DFT-PBEsol run on tetragonal Fe2 Ni1 (space group #139) finished: atomic volume = 10.8 A^3/atom
r²SCAN+rVV10 run on PdHf2O6 (space group P321) finished: atomic volume = 11.7 A^3/atom
DFT-r2SCAN run on monoclinic Cs2 I6 Sn1 Sr1 (space group #12) finished: atomic volume = 47.2 A^3/atom
DFT-r2SCAN run on triclinic Fe9 Sn1 (space group #2) finished: atomic volume = 12.5 A^3/atom
r²SCAN+U run on CuMnO2 (space group C2/c) finished: atomic volume = 11.6 A^3/atom [observed: CuMnO2 (C2/m): volume 11.38 Å³/atom (diffraction)]
DFT-r2SCAN run on trigonal B2 Mg1 O6 Zr1 (space group #149) finished: atomic volume = 10.1 A^3/atom
DFT-r2SCAN run on MgBO2F (space group Pca21) finished: atomic volume = 10.0 A^3/atom
r²SCAN+rVV10 run on hexagonal Be3 Hg1 O4 (space group #190) finished: atomic volume = 9.8 A^3/atom
r²SCAN+rVV10 run on monoclinic H2Si3CO5 (space group #8) finished: atomic volume = 15.1 A^3/atom
DFT-r2SCAN run on orthorhombic Cd1 O5 Zn4 (space group #29) finished: atomic volume = 12.6 A^3/atom
r²SCAN+U run on orthorhombic F7 Fe1 Se1 (space group #36) finished: atomic volume = 14.5 A^3/atom
DFT-r2SCAN run on Sc3B4C (space group C2) finished: atomic volume = 10.6 A^3/atom